DFT-r2SCAN predicts that ZnAuYLa [F-43m, No. 216] (remark: without LO-TO splitting) has a top optical phonon of 129 cm⁻¹.

SevenNet-0 (machine-learned potential) gives Pb2PtNi [P-3m1, No. 164] an elastic constant C44 of 34.05 GPa, a Poisson's ratio (Hill average) of 0.365, a longitudinal speed of sound in a polycrystal of 3.124 km/s, a transverse speed of sound in a polycrystal of 1.441 km/s and an elastic Debye temperature of 174.5 K.

SCAN gives Ge2Si2C [R3m, No. 160] (remark: doubtful: it includes the strain energy of another functional's geometry) an energy of formation of 0.38 eV per atom.

DFT (LDA) gives AlBr2 [C2/m, No. 12] (in the GaBr2 lattice) (remark: doubtful: it relaxed to a cell whose proportions differ from the given one's by over 8%; without LO-TO splitting) a top optical phonon of 474 cm⁻¹.

PET-OMAD-S (machine-learned potential) gives RbKS [P4_2/mmc, No. 131] a shear modulus (Hill average) of 8.51 GPa, a Young's modulus (Hill average) of 22.22 GPa, an elastic constant C11 of 30.27 GPa, an elastic constant C12 of 15.07 GPa, an elastic constant C13 of 11.88 GPa and an elastic constant C33 of 33.62 GPa.

DFT-r2SCAN predicts that PdLaAsF [P4/nmm, No. 129] has a density of states within about 0.2 eV of the Fermi level of 0.903 states/eV per atom.

DFT-r2SCAN predicts that BaSc2HfO6 [R3] has an energy of formation of -3.64 eV per atom.

SevenNet-l3i5 (machine-learned potential) predicts that Ga3Al2P4Sb [R3m, No. 160] (remark: without LO-TO splitting) has a top optical phonon of 395 cm⁻¹.

DFT-r2SCAN predicts that BaAl2S4 [Cccm] has a volume of 25.8 Å³ per atom.

DFT-r2SCAN predicts that AuAg2MgBa [Imm2, No. 44] has a density of states within about 0.2 eV of the Fermi level of 0.439 states/eV per atom.

HISS predicts that GaHg2CuSe2S2 [P1, No. 1] has a mean electron mass of 0.11 electron masses.

HSEsol predicts that SnIn2Rh2 [P-3m1, No. 164] (ε_biax = -3% in the (0001) plane) has a lowest optical phonon at the zone centre (negative if imaginary) of 132.9 cm⁻¹.

r²SCAN+D3(BJ)-ATM gives CdSiS3 [R-3] a mean electron mass of 0.56 electron masses.

DFT-PBEsol gives AlCu2Pt2 [I4/mmm, No. 139] (in the Co2Cu2Al lattice) (remark: without LO-TO splitting) a top optical phonon of 443 cm⁻¹.

MS-PBEl predicts that CaF2 [Fm-3m, No. 225] (starting from the Immm structure) has a volume of 14.2 Å³ per atom. In the lab, it shows a volume of 13.59 Å³/atom (298 K, diffraction).

PET-OMAD-S (machine-learned potential) predicts that SrPb2S3 [P-3m1, No. 164] has a bulk modulus of 53 GPa.